{"compound": "CsSe3", "space_group": "P-1", "system": "+2.4% uniaxial strain along [001]", "method": "LDA", "mean electron mass [m_e]": 0.95}
{"compound": "HfZrSbAs", "space_group": "P-3m1", "method": "MS2", "density of states within about 0.4 eV of the Fermi level [states/eV per atom]": 0.289}
{"compound": "α-tin monosulfide", "space_group": "No. 62", "experiment": "electron mass 0.45 m_e (density-of-states, approximate)", "method": "r2SCAN", "mean electron mass [m_e]": 0.28}
{"compound": "C10H10O4Te2", "space_group": "P-1", "method": "r2SCAN+D3(BJ)", "volume [Å³/atom]": 11.2}
{"compound": "hexagonal Cu2NBr", "space_group": "No. 187", "method": "AM05", "remark": "doubtful: it includes the strain energy of another functional's geometry", "energy of formation [eV/atom]": 0.73}
{"compound": "W2FePt9", "space_group": "P4/mmm", "method": "PBEsol+DMFT", "largest lasting moment of a d shell in the paramagnet [μB]": 2.792, "largest instantaneous moment of a d shell [μB]": 2.898}
{"compound": "monoclinic nickel(II) chloride", "space_group": "No. 14", "system": "on the lattice of PdCl2", "experiment": "unstrained NiCl2 (R-3m): band gap 4.7 eV (single crystal, 100 K, photoconductivity)", "method": "HSE06", "theoretical band gap [eV]": 2.69}
{"compound": "monoclinic CrAu5", "space_group": "No. 6", "method": "PBEsol", "energy of formation [eV/atom]": 0.07}
{"compound": "Cd3HgZn4Se8", "space_group": "R3m", "system": "at 4.5 GPa", "method": "r2SCAN", "theoretical band gap [eV]": 0.73}
{"compound": "A15 Fe", "space_group": "Pm-3n", "experiment": "Fe (Im-3m): volume 11.84 Å³/atom (diffraction)", "method": "LDA", "volume [Å³/atom]": 10.5}
{"compound": "monoclinic ordered W0.25Mo0.75", "space_group": "No. 10", "system": "+0.75% uniaxial strain along [001]", "method": "PET-OMat-S (machine-learned potential)", "volume [Å³/atom]": 15.9}
{"compound": "monoclinic TaNb2Co2Al7", "space_group": "No. 8", "system": "+1.5% uniaxial strain along [010]", "method": "LDA", "density of states within about 0.4 eV of the Fermi level [states/eV per atom]": 0.677}
{"compound": "monoclinic ordered In0.5Al0.5Te", "space_group": "No. 8", "method": "PBEsol", "volume [Å³/atom]": 29.7}
{"compound": "monoclinic Co6PtNi", "space_group": "No. 12", "method": "PET-OMat-S (machine-learned potential)", "volume [Å³/atom]": 11.5}
{"compound": "tetragonal ordered In0.5Al0.5P0.25Sb0.75", "space_group": "No. 99", "method": "rMGGAC", "theoretical band gap [eV]": 0.00}
{"compound": "Ca2Cu3AlGe4", "space_group": "P-4m2", "method": "r2SCAN", "lattice constant a [Å]": 4.046, "lattice constant c [Å]": 10.78, "density [g/cm³]": 5.537, "mean distance to the nearest neighbour [Å]": 2.585}